DFT results

rock-salt cesium chloride, at p = 6 GPa / LDA / calculated lowest direct bandgap 4.598 eV [experiment: CsCl (Pm-3m) at ambient pressure: band gap 8.3 eV]
ordered KTa0.5Nb0.5O3 [Fm-3m], at p = 2.5 GPa / HSE06@PBE / calculated lowest direct bandgap 3.735 eV
HfSiC2 [P3m1], with the lattice vectors of TiSiC2 / PBEsol / calculated lowest direct bandgap 0.930 eV
InSc2N3 [P-3m1], at p = 4.5 GPa / r2SCANh / calculated lowest direct bandgap 3.262 eV
Y2Sc2Al3N7 [R-3m], +1.2% biaxial strain in the (0001) plane / LDA / calculated lowest direct bandgap 1.259 eV
ordered CdS0.4Se0.2Te0.4 [I-4m2], -1.2% strain applied along the [001] axis / AM05 / calculated lowest direct bandgap 0.606 eV
ZnHg2Te3 [C2], uniaxially strained by +1% along [100], zero transverse strain / HSE06 / calculated lowest direct bandgap 1.475 eV
β-silicon nitride, uniaxially strained by -1.5% along [0001], zero transverse strain / r2SCAN / calculated lowest direct bandgap 5.367 eV [experiment: unstrained Si3N4 (Fd-3m): band gap 4.85 eV (powder, soft X-ray emission and absorption)]